| Compound | Symmetry | Case | Method | Remark | Result | measured |
|---|---|---|---|---|---|---|
| B1 KF | - | - | DFT (PBE) | of the electrons alone, at long wavelengths | refractive index n 1.40; birefringence magnitude 0.000 | refractive index 1.35 (cubic, at 589 nm) |
| Ba3Sr2Ti5O15 | C2/m | - | RPBE | - | enthalpy of formation -2.91 eV atom⁻¹ | - |
| LiI | Fm-3m | - | BLYP | - | cell parameter a 6.177 Å | a = 6 Å (rock salt, X-ray diffraction) |
| rock-salt PbTe | Fm-3m, cubic | - | DFT-LDA | - | shear modulus of a randomly oriented polycrystal 29.4 GPa; polycrystalline elastic modulus E 73.5 GPa; polycrystalline Poisson's ratio ν 0.249; single-crystal elastic constant C11 138 GPa; single-crystal elastic constant C12 4.5 GPa; single-crystal elastic constant C13 4.5 GPa | shear modulus 22 GPa (cubic, polycrystal, 293 K, isotropic average from single-crystal data), Young's modulus 56.9 GPa, Poisson's ratio 0.27 (cubic, polycrystal, 293 K), C11 105.3 GPa (altaite, 298 K), C12 7.64 GPa (single crystal, 303.2 K) |
| ZnYCsSe3 | Cmcm, orthorhombic | - | rVV10 | - | enthalpy of formation -1.43 eV atom⁻¹ | - |
| delta-Y2S3 | P2_1/m, monoclinic | based on the r2SCAN crystal structure | LC-ωPBE | - | calculated E_g^dir 7.20 eV | band gap 2.58 eV (monoclinic) |
| orthorhombic FeLaO3 | - | - | r2SCAN+U | in its own antiferromagnetic order | net magnetic moment μ 0.00 Bohr magnetons per atom | saturation moment per atom 0.0088 μB (orthorhombic perovskite, single crystal, in a saturating field, weak ferromagnetic moment of canted antiferromagnet) |
| GaTi2 | P6_3/mmc, hexagonal | - | OFR2 | - | enthalpy of formation -0.43 eV atom⁻¹ | formation enthalpy -117 kJ/mol (powder, 298 K, direct synthesis calorimetry) |
| Tl2O | R-3m, rhombohedral | - | HSE06, corrected for spin-orbit coupling | - | calculated E_g^dir 1.25 eV | - |
| B2 NiAl | Pm-3m | - | MS2 | - | bulk elastic modulus 177 GPa | bulk modulus 166 GPa |
| Pr2Te4O11 | C2/c, monoclinic | based on the r2SCAN crystal structure | HISS | 4f levels left out | calculated E_g^dir 5.42 eV | - |
| C15 Pt2Er | - | - | optB88-vdW | - | enthalpy of formation -1.14 eV atom⁻¹ | formation enthalpy -323.3 kJ/mol (powder, direct synthesis calorimetry) |